Simulation summary

| Compound | Space group | Case | Theory | Result | experiment |
|---|---|---|---|---|---|
| SiCl₂ | Pnma | - | PET-MAD-S 1.6+D3(BJ) (machine-learned potential) | volume per atom 27.4 Å³ per atom | SiCl2 (C2/c): volume 30.35 Å³/atom (293 K, diffraction) |
| Pb2HfTiSe6 | P-1 | - | r2SCAN+rVV10+SOC | E_form -0.95 eV/atom | - |
| RuCo3Ni2 | P3m1 | - | r²SCAN | net spin moment 1.19 μ_B/atom | - |
| MnAu2 | Immm | on the lattice of MnPt2 | r²SCAN | theoretical bandgap energy 0.00 eV | - |